## rhombohedral ordered YTe₀.₅Se₀.₅ (R3m, no. 160), (01-12)-oriented surface
RPBE results
DFT-RPBE adsorption energy Ead of molecularly adsorbed N₂: -1.29 eV

## herzenbergite (tin monosulfide)
r2SCAN+rVV10 results
V/N: 24.6 Å³/atom
expt.: volume = 24.54 Å³/atom (diffraction)

## tetragonal ordered Ta₀.₈Nb₀.₂C (I4/m, no. 87)
r2SCAN results
elastic shear modulus: 227 GPa
Young's modulus E: 555 GPa

## trigonal Hg₂PdAu₂F₁₈ (P-3, no. 147)
r2SCAN+rVV10 results
net magnetization: 0.00 μB per atom